Calculated properties

formula & space group & functional & result & observed \\
\hline
ZrTe4 & P4/mcc & PBEsol+SOC & a-axis resistivity at 300 K 72 micro-ohm cm; ρ (I ∥ c) at 300 K 59 micro-ohm cm & - \\
ScSi (scandium monosilicide) & Pnma, orthorhombic & DFT-r2SCAN & a-axis resistivity at 300 K 43 micro-ohm cm; ρ (I ∥ b) at 300 K 9.5 micro-ohm cm; ρ (I ∥ c) at 300 K 32 micro-ohm cm & ScSi (Cmcm): resistivity 30 μΩ cm (293 K) \\
LaCo2B2 & I4/mmm, tetragonal & DFT-r2SCAN & a-axis resistivity at 300 K 26 micro-ohm cm; ρ (I ∥ c) at 300 K 19 micro-ohm cm & resistivity 70 μΩ cm (polycrystal, 300 K, DC four-probe) \\
Y3Mg3Pt2Cu & P-62m & DFT-r2SCAN & a-axis resistivity at 300 K 57 micro-ohm cm; ρ (I ∥ c) at 300 K 21 micro-ohm cm & - \\
HfTa2 & P6_3/mmc, hexagonal & DFT-r2SCAN & a-axis resistivity at 300 K 120 micro-ohm cm; ρ (I ∥ c) at 300 K 160 micro-ohm cm & - \\
CaPd5As2 & Immm, orthorhombic & DFT-r2SCAN & a-axis resistivity at 300 K 92 micro-ohm cm; ρ (I ∥ b) at 300 K 63 micro-ohm cm; ρ (I ∥ c) at 300 K 73 micro-ohm cm & - \\
Mn3Al2Ge & Cmmm, orthorhombic & DFT-PBEsol & a-axis resistivity at 300 K 54 micro-ohm cm; ρ (I ∥ b) at 300 K 44 micro-ohm cm; ρ (I ∥ c) at 300 K 33 micro-ohm cm & - \\
La2Au6Si3 & P-62m, hexagonal & PBEsol+SOC & a-axis resistivity at 300 K 90 micro-ohm cm; ρ (I ∥ c) at 300 K 38 micro-ohm cm & - \\
CaAg2Ge2 & I4/mmm, tetragonal & DFT-r2SCAN & a-axis resistivity at 300 K 14 micro-ohm cm; ρ (I ∥ c) at 300 K 8.5 micro-ohm cm & - \\
Ca2MnAlO5 & Ima2, orthorhombic & DFT-PBEsol & a-axis resistivity at 300 K 1300 micro-ohm cm; ρ (I ∥ b) at 300 K 220 micro-ohm cm; ρ (I ∥ c) at 300 K 260 micro-ohm cm & - \\
Bi-IV & Cmce & PBEsol+SOC & a-axis resistivity at 300 K 200 micro-ohm cm; ρ (I ∥ b) at 300 K 160 micro-ohm cm; ρ (I ∥ c) at 300 K 140 micro-ohm cm & Bi (R-3m): resistivity 130 μΩ cm (along c, 298 K); Bi (trigonal, R-3m): resistivity 107 μΩ cm (single crystal, in the basal plane, 273 K) \\
DyAl & Pbcm, orthorhombic & DFT-r2SCAN & a-axis resistivity at 300 K 150 micro-ohm cm; ρ (I ∥ b) at 300 K 84 micro-ohm cm; ρ (I ∥ c) at 300 K 44 micro-ohm cm & - \\
Pd2In & Pnma, orthorhombic & DFT-r2SCAN & a-axis resistivity at 300 K 23 micro-ohm cm; ρ (I ∥ b) at 300 K 10 micro-ohm cm; ρ (I ∥ c) at 300 K 7.3 micro-ohm cm & - \\
CrZn8 & I4/mmm, tetragonal & DFT-PBEsol & a-axis resistivity at 300 K 13 micro-ohm cm; ρ (I ∥ c) at 300 K 9.2 micro-ohm cm & - \\
Sc3NiC4 & Immm & DFT-r2SCAN & a-axis resistivity at 300 K 22 micro-ohm cm; ρ (I ∥ b) at 300 K 34 micro-ohm cm; ρ (I ∥ c) at 300 K 92 micro-ohm cm & - \\
Li4Ba & P6_3/mmc, hexagonal & DFT-r2SCAN & a-axis resistivity at 300 K 59 micro-ohm cm; ρ (I ∥ c) at 300 K 38 micro-ohm cm & - \\
Ti4GeC3 & P6_3/mmc, hexagonal & DFT-r2SCAN & a-axis resistivity at 300 K 19 micro-ohm cm; ρ (I ∥ c) at 300 K 24 micro-ohm cm & - \\
Hf3N & P6_322, hexagonal & DFT-r2SCAN & a-axis resistivity at 300 K 120 micro-ohm cm; ρ (I ∥ c) at 300 K 39 micro-ohm cm & - \\
La2Ni2GeAs & P-6m2, hexagonal & DFT-r2SCAN & a-axis resistivity at 300 K 31 micro-ohm cm; ρ (I ∥ c) at 300 K 630 micro-ohm cm & - \\
TaPt2 & Cmcm, orthorhombic & PBEsol+SOC & a-axis resistivity at 300 K 41 micro-ohm cm; ρ (I ∥ b) at 300 K 25 micro-ohm cm; ρ (I ∥ c) at 300 K 22 micro-ohm cm & - \\
Zr4AlC2 & Cmcm, orthorhombic & DFT-r2SCAN & a-axis resistivity at 300 K 24 micro-ohm cm; ρ (I ∥ b) at 300 K 47 micro-ohm cm; ρ (I ∥ c) at 300 K 60 micro-ohm cm & - \\
SrAuIn3 & I4mm, tetragonal & PBEsol+SOC & a-axis resistivity at 300 K 15 micro-ohm cm; ρ (I ∥ c) at 300 K 19 micro-ohm cm & - \\
Ag2Al5 & R-3m, rhombohedral & DFT-r2SCAN & a-axis resistivity at 300 K 6.5 micro-ohm cm; ρ (I ∥ c) at 300 K 8.6 micro-ohm cm & - \\
ZrCuSn2 & P4/nmm, tetragonal & PBEsol+SOC & a-axis resistivity at 300 K 26 micro-ohm cm; ρ (I ∥ c) at 300 K 46 micro-ohm cm & - \\